DFT results

Formula, Symmetry, Case, Functional, Remark, Result, measured
uranous silicate, I41/a, -, PBEsol+SOC, -, "largest spin moment on one atom 1.643 μB; largest orbital moment on one atom, in size 2.230 μB", -
Ba4Au3, P-1, -, PET-MAD-S 1.6 (machine-learned potential), -, shear modulus (Hill average) 11.24 GPa; Young's modulus (Hill average) 29.02 GPa; Poisson's ratio (Hill average) 0.291; longitudinal speed of sound in a polycrystal 2.426 km/s; transverse speed of sound in a polycrystal 1.317 km/s; elastic Debye temperature 126.1 K, -
InAlTe3, Cc, "(010) surface, 6.4 Å film", TASK, -, computed band gap 1.70 eV, -
CsGaSe2, C2/c, -, HSE06, -, lattice constant a 7.935 Å; lattice constant b 12.71 Å; lattice constant c 6.212 Å; density 4.157 g/cm³; mean distance to the nearest neighbour 2.775 Å; β of the conventional cell 113.2 °, "a = 11.048 Å (293 K, powder X-ray diffraction, on the paper's own axes)"
In5P3AsSb, Cm, -, HSE06, -, computed widest gap near the Fermi level 0.579 eV; computed gap between filled and empty levels 0.579 eV, -
Y2Pt3ZnGa4, P-4m2, "neutral Ga vacancy (site 3 of 3), 30-atom cell, from the pure elements", PET-OMAD-S (machine-learned potential), doubtful: it relaxed to a cell whose proportions differ from the given one's by over 8%, formation energy 1.90 eV, -
NbPd6Cu, P4/mmm, "Fe substituting for Cu, 1 in 4", BEEF-vdW, doubtful: it includes the strain energy of another functional's geometry, substitution energy 0.02 eV, -
Zr4NbC2N3, R3m, "Sn_Zr (site 2 of 4), 25% Sn", HSE06, -, density of states within about 0.4 eV of the Fermi level 0.147 states/eV per atom, -